DFT results

compound & symmetry & theory & formation energy per atom [eV/atom] & experimental value \\
\hline
hexagonal AcSBr & P6$_3$mc, No. 186 & DFT-r2SCAN & -2.46 & - \\
trigonal cobalt zinc germanide Co$_4$Zn$_3$Ge$_3$ & P$\bar{3}$m1, No. 164 & DFT-r2SCAN & -0.01 & - \\
Cs3Bi & Fm-3m & r²SCAN+rVV10 & -0.54 & - \\
orthorhombic Cs$_2$PdCl$_2$F$_2$ & Cmmm, No. 65 & r²SCAN+rVV10 & -2.05 & - \\
orthorhombic strontium tin sulfide Sr$_3$SnS & Pnma, No. 62 & DFT-r2SCAN & -1.39 & - \\
monoclinic lithium gold oxide LiAuO$_2$ & C2/m, No. 12 & r²SCAN+rVV10 & -0.96 & - \\
hexagonal LiLa$_2$Ir$_3$ intermetallic & P6$_3$/mmc, No. 194 & DFT-PBE & -0.55 & - \\
Pt3Bi4Te2 & P31m & rev-vdW-DF2 & -0.27 & - \\
ZnIn2Al2O7 & R3m & DFT-r2SCAN & -2.40 & - \\
orthorhombic tantalum nitride Ta$_3$N$_5$ & Cmcm, No. 63 & DFT-r2SCAN & -1.27 & formation enthalpy = -849.8 kJ/mol (powder, high-temperature oxide melt drop solution calorimetry) \\
Ba2GdPaO6 & P21/c & DFT-r2SCAN & -3.60 & - \\
PrFe2P2 & I4/mmm & DFT-r2SCAN & -0.87 & - \\